Within r2SCAN, ordered Mg0.5Zn0.5S in P3m1 (+1.2% biaxial strain in the (0001) plane) is found to have a cell volume per atom of 21.4 Å³/atom.
Zn5Cu in R32 was studied in HSE06, where its cell volume per atom equals 14.1 Å³/atom.
CdCuSb2 in Amm2 was studied in r2SCAN, where its cell volume per atom equals 25.2 Å³/atom.
Within SevenNet-0 (machine-learned potential), Sc2CS in R3m (+2% biaxial strain in the (0001) plane) is found to have a cell volume per atom of 15.7 Å³/atom.
ordered Sn0.25Si0.5Ge0.25 in Cm was studied in GFN1-xTB (tight binding), where its cell volume per atom equals 24.8 Å³/atom.
CdCaK2Sb2 in P-4m2 (-1.2% uniaxial strain along [100]) was studied in PET-MAD-S 1.6 (machine-learned potential), where its cell volume per atom equals 34.4 Å³/atom.
cubic dititanium carbide was studied in r2SCAN, where its cell volume per atom equals 13.4 Å³/atom.
ThOHCl in R-3m was studied in SevenNet-0+D3(BJ) (machine-learned potential), where its cell volume per atom equals 16.5 Å³/atom.
Cu2Ni in P-3m1 was studied in PET-OMat-S (machine-learned potential), where its cell volume per atom equals 11.3 Å³/atom.
Within PBEsol, Zn2HgCdTe4 in Amm2 is found to have a cell volume per atom of 31.0 Å³/atom.
Zn2Ba4As3P in Cm was studied in PBEsol, where its cell volume per atom equals 29.0 Å³/atom.
Within PBEsol, ordered Rb2Se0.5Te0.5 in R-3m (-1.2% biaxial strain in the (11-20) plane) is found to have a cell volume per atom of 45.3 Å³/atom.
PdCo2Ni in P4mm was studied in r2SCAN, where its cell volume per atom equals 11.8 Å³/atom.
CdHgZn3Se5 in R3m was studied in r2SCAN, where its cell volume per atom equals 25.2 Å³/atom.
Within N12, Hf2N2S in P-3m1 is found to have a cell volume per atom of 13.6 Å³/atom.
ZnCd3S2Te2 in P3m1 (at 6 GPa) was studied in LDA, where its cell volume per atom equals 25.0 Å³/atom.
Within BEEF-vdW, In2HgCu2Se3S2 in Cm is found to have a cell volume per atom of 25.5 Å³/atom.
Within rVV10, C2ClNO in P-1 is found to have a cell volume per atom of 16.9 Å³/atom.
Mo2Si in P-31m was studied in r2SCAN, where its cell volume per atom equals 17.6 Å³/atom.
IrRuGeSi in P4mm was studied in r2SCAN+SOC, where its cell volume per atom equals 13.5 Å³/atom.
In the lab, MgV2O6 (C2/m) shows a volume of 11.28 Å³/atom (diffraction). magnesium metavanadate in C2/m was studied in TM (remark: doubtful: the cells may differ in a second way, such as a distortion that only some of them made, so their differences needn't come from the stated change), where its cell volume per atom equals 12.8 Å³/atom.
Within OFR2, Ti2NbSiC4 in P3m1 is found to have a cell volume per atom of 12.7 Å³/atom.
AlAgY in P-6m2 was studied in optB86b-vdW, where its cell volume per atom equals 21.2 Å³/atom.
Within HSE06, Au4Cr in C2/m is found to have a cell volume per atom of 17.3 Å³/atom.
Within optB88-vdW, SrPbSe2 in R-3m is found to have a cell volume per atom of 30.9 Å³/atom.
As measured, GaSe (P63/mmc) has a volume of 24.13 Å³/atom (diffraction). gallium selenide in C2/m was studied in PET-OMat-S+D3(BJ) (machine-learned potential), where its cell volume per atom equals 24.6 Å³/atom.
Within HSE12, Rb2Li2ThO4 in C2/m is found to have a cell volume per atom of 16.1 Å³/atom.
Ti4N in Pm-3m was studied in WC, where its cell volume per atom equals 14.0 Å³/atom.
Rh10SnPb in C2/m was studied in HSE06, where its cell volume per atom equals 14.6 Å³/atom.
Within PBEsol, Ti4RhAg in P4/mmm is found to have a cell volume per atom of 15.8 Å³/atom.
Ag2Tl in Cm was studied in r2SCAN+D4, where its cell volume per atom equals 20.8 Å³/atom.
Within GFN1-xTB (tight binding), ordered GaP0.6As0.4 in I-4m2 is found to have a cell volume per atom of 23.0 Å³/atom.